Simulation summary

zinc indium tin oxide ZnIn2SnO6 [R3], neutral interstitial In, supercell size: 40 atoms, reference: pure elements; mBEEF (remark: doubtful: it includes the strain energy of another functional's geometry); formation energy 5.70 eV
ordered Hf0.5Zr1.5N [Amm2], (010) surface, film thickness 7.6 Å; HSE06; calculated energy gap 0.00 eV
vanadium gallium carbide V3GaC2 [P63/mmc], Ge replacing Ga, 1-in-8 replacement; PET-OMat-S (machine-learned potential); substitutional energy 0.03 eV
intermetallic ScZr8 [P6/mmm], (10-10) surface, film thickness 22.3 Å; HSE12; work function φ 4.36 eV
rhenium chromium oxide ReCr2O6 [P42/mnm]; r²SCAN; maximum atom-resolved spin moment 2.533 μB [experiment: ordered moment 1.63 μB (for Cr, 2 K, neutron powder diffraction)]
CN5O2Rb [P1], P replacing N (site 4 of 5), 1-in-20 replacement; r2SCAN+rVV10; substitutional energy -4.55 eV
CN3Nb2Ta2 [P-3m1]; r²SCAN; unit-cell parameter a 3.114 Å; lattice constant c 10.52 Å; theoretical density 11.32 g/cc; mean NN distance 2.180 Å; shortest interatomic distance d_min 2.159 Å
rock salt AsIn; r²SCAN; unit-cell parameter a 5.683 Å; theoretical density 6.866 g/cc; mean NN distance 2.842 Å; shortest interatomic distance d_min 2.842 Å [experiment: AsIn (F-43m): density 5.66 g/cm³ (given as specific gravity)]